Formula & Symmetry & System & Functional & Remark & Result & experiment \\
\hline
In0.5625Ga0.4375As0.5Sb0.5/AlSb on InAs0.6875Sb0.3125(001) & - & - & HSE06 + spin-orbit coupling & - & barrier height for electrons going from the first layer to the second layer 1.080 eV; barrier height for holes going from the first layer to the second layer 0.231 eV; calculated band gap E$_{g}$ of the first layer 0.125 eV; calculated band gap E$_{g}$ of the second layer 1.437 eV & - \\
Co_Ni substitutional defect at the interface between NiGe(101) and Ge(111) & - & 1.79×10¹⁴ cm⁻² & DFT (r2SCAN) & an idealized interface; this method failed its lab check & energy on the substitutional site in the interior of Ge relative to the main interface site 2.01 eV; energy at the Ni site in the second atomic layer of NiGe relative to the main interface site 0.00 eV; ΔE (substituting for Ni in bulk NiGe, relative to the main interface site) 0.16 eV & - \\
Pnma SrHfO$_{3}$ (010) on top of P3$_{1}$21 Te (10$\bar{1}$0) & - & - & r²SCAN+rVV10 & - & ideal work of separation 0.47 J m⁻²; minimum atom–atom distance between film and substrate 2.30 angstrom; interface dipole barrier -0.38 eV & - \\
Sc$_{3}$RuC$_{4}$–AlP (110) interface & - & - & DFT (r2SCAN) & - & energy per unit interface area 0.15 J m⁻² & - \\
Pb on BeTe(110) & - & - & DFT (r2SCAN) & - & energy per unit interface area 0.22 J m⁻² & - \\
PtSSe on PbFI & - & - & HSE06 with r²SCAN's spin-orbit shift & - & calculated band gap E$_{g}$ of the bottom layer 2.774 eV; calculated band gap E$_{g}$ of the top layer 2.111 eV & - \\
Pbcm CaNb$_{2}$O$_{4}$ (010) with a R$\bar{3}$m CuInO$_{2}$ (01$\bar{1}$2) overlayer & - & - & r²SCAN+rVV10 with HSE06 band edges & - & barrier height for holes going from the film to the substrate -1.68 eV; barrier height for electrons going from the substrate to the film -2.09 eV & - \\
amorphous SiO$_{2}$ gate dielectric on diamond (111) & - & - & r²SCAN with dielectric-dependent hybrid r²SCAN band edges & a learned potential made the glass; this method missed its lab check & VBO (barrier for holes from the semiconductor into the insulator) 4.58 eV; IPE barrier Φ$_{e}$ 5.08 eV & - \\
largely disordered Ca/amorphous Al$_{2}$O$_{3}$, interfacial oxygen 7 nm⁻² & - & - & DFT (r2SCAN) & a learned potential made the glass & vacuum work function of the separated metal slab 2.866 eV & - \\
Fd$\bar{3}$m HfMo$_{2}$ (111) on top of P$\bar{1}$ CaGe$_{2}$O$_{5}$ (010) & - & - & r²SCAN+rVV10 & - & minimum atom–atom distance between film and substrate 2.04 angstrom; interface dipole barrier -0.63 eV & - \\
Pm$\bar{3}$m TlCl (110) on top of Ia$\bar{3}$ Y$_{2}$O$_{3}$ (110) & - & - & r²SCAN+rVV10 & - & ideal work of separation 1.11 J m⁻²; minimum atom–atom distance between film and substrate 2.56 angstrom; interface dipole barrier 1.42 eV & - \\
Fm$\bar{3}$m K$_{2}$S (110) with an Ibam Ba$_{2}$ZnBi$_{2}$ (011) overlayer & - & - & r²SCAN+rVV10 with HSE06 band edges & - & barrier height for holes going from the film to the substrate 2.85 eV; barrier height for electrons going from the substrate to the film -0.47 eV & - \\
crystalline Ta$_{3}$Ni/amorphous HfO$_{2}$, interfacial oxygen 7 nm⁻² & - & - & DFT (r2SCAN) & a learned potential made the glass & vacuum work function of the separated metal slab 4.600 eV; work of separation W$_{sep}$ without relaxation 3.112 J m⁻² & - \\
P$\bar{3}$m1 PtSe$_{2}$ (0001) on top of I4$_{1}$/a BaWO$_{4}$ (101) & - & - & r²SCAN+rVV10 & - & minimum atom–atom distance between film and substrate 3.09 angstrom; interface dipole barrier 0.47 eV & - \\
amorphous Si0.6Hf0.4O2 on Ge & - & - & r²SCAN with hybrid band edges & a learned potential made the glass; this method failed its lab check & CBO (insulator minus the semiconductor) 3.503 eV; VBO (barrier for holes from the semiconductor into the insulator) 3.859 eV & - \\
IrGe–GaSb (001) interface & - & - & r²SCAN with HSE06 band edges & this method failed a lab check: a barrier's change between two contacts on one III–V crystal; this method failed a lab check: a barrier's change between two nitrides or other such compounds on Si or Ge & electron injection barrier 0.49 eV; hole injection barrier 0.04 eV & - \\
NbSe$_{2}$/ML WSSe (Se side down) & - & - & r²SCAN+rVV10 with HSE06 band edges & this method failed a lab check: a barrier's change between two contacts, against spectra & electron injection barrier 1.946 eV; hole injection barrier -0.016 eV & - \\
Bi(0001) on MgWO4(010) (wolframite structure) & - & - & r²SCAN+rVV10 & - & interlayer distance at the interface 2.86 angstrom & - \\
film of LaCrO3(001) [Pnma] on LaAlO3(110) [Pm-3m] & - & - & r²SCAN+rVV10 with HSE06 band edges & - & barrier height for holes going from the film to the substrate 0.95 eV; barrier height for electrons going from the substrate to the film 0.49 eV & - \\
Cu (100)/ML WSe$_{2}$ & - & - & r²SCAN+rVV10 & - & ideal work of separation (unrelaxed) 0.855 J m⁻²; equilibrium interlayer distance d$_{eq}$ 2.48 angstrom; work function Φ of the contact 4.661 eV; vacuum level with the sheet relative to that without it -0.445 eV & - \\
crystalline Mo$_{3}$TiC$_{4}$/amorphous ZrO$_{2}$, interfacial oxygen 7 nm⁻² & - & - & DFT (r2SCAN) & a learned potential made the glass; this method failed its lab check & effective work function 4.495 eV & - \\
Pm$\bar{3}$m MgPd (110) on top of Fm$\bar{3}$m Ba$_{2}$MgWO$_{6}$ (110) & - & - & r²SCAN+rVV10 & - & minimum atom–atom distance between film and substrate 1.99 angstrom; interface dipole barrier 0.89 eV & - \\
Pt in place of Ni at the interface of NiAl(001) on GaAs(001) & - & 0.78×10¹⁴ per cm² & DFT (r2SCAN) & an idealized interface; this method failed its lab check on Si and Ge & dopant energy at the interface relative to that in bulk NiAl -0.15 eV; change in the conduction-band Schottky barrier with dopant segregation (doped − undoped) -0.02 eV & - \\
I$\bar{4}$2d CdSnAs$_{2}$ (100) with an I$\bar{4}$2d CuInTe$_{2}$ (001) overlayer, fit 2 & - & - & r²SCAN+rVV10 with HSE06 band edges & not checked against measurements & barrier height for holes going from the film to the substrate 0.34 eV; barrier height for electrons going from the substrate to the film 0.98 eV & - \\
BaTiO$_{3}$/LaLu$_{0.25}$Al$_{0.75}$O$_{3}$ heterojunction (substrate: SrTiO$_{3}$(001)) & - & - & a dielectric-dependent hybrid + spin-orbit coupling & - & calculated band gap E$_{g}$ of the first layer 3.203 eV; calculated band gap E$_{g}$ of the second layer 6.045 eV & - \\
R$\bar{3}$c Fe$_{2}$O$_{3}$ (0001) with a P6$_{3}$mc CdS (0001)A overlayer & - & - & r²SCAN+rVV10 with HSE06 band edges & - & barrier height for holes going from the film to the substrate 0.22 eV; barrier height for electrons going from the substrate to the film -1.03 eV & - \\
F-43m AlAs(110) on Cmc21 Bi2GeO5(100) & - & - & r²SCAN+rVV10 & - & ideal work of separation 1.77 J m⁻²; minimum atom–atom distance between film and substrate 1.77 angstrom; interface dipole barrier 0.10 eV & - \\
ZrC–SiGe (110) interface & - & - & r²SCAN with HSE06 band edges & this method failed its lab check & electron injection barrier 0.66 eV; hole injection barrier 0.37 eV & - \\
Ga$_{2}$O$_{3}$ & #12 & - & hybrid DFT (HSE06) & - & calculated E$_{g}$^SOC 4.19 eV & Ga2O3 (beta, monoclinic, C2/m): band gap 4.6 eV (powder, 300 K, diffuse reflectance) \\
crystalline Ti$_{3}$TaN$_{4}$/amorphous HfO$_{2}$, interfacial oxygen 2 nm⁻² & - & - & DFT (r2SCAN) & a learned potential made the glass & vacuum work function of the separated metal slab 4.490 eV; work of separation W$_{sep}$ without relaxation 3.405 J m⁻² & - \\
CaTiO3/CaZr0.5Ti0.5O3 on CaZr0.5Ti0.5O3(001) & - & - & a dielectric-dependent hybrid + spin-orbit coupling & this method failed a lab check: barrier for electrons & barrier height for electrons going from the first layer to the second layer 0.647 eV & - \\
F$\bar{4}$3m CdTe (111)B on top of P6$_{3}$/mmc MoTe$_{2}$ (0001) & - & - & r²SCAN+rVV10 & - & ideal work of separation 0.35 J m⁻²; minimum atom–atom distance between film and substrate 2.85 angstrom; interface dipole barrier 0.46 eV & - \\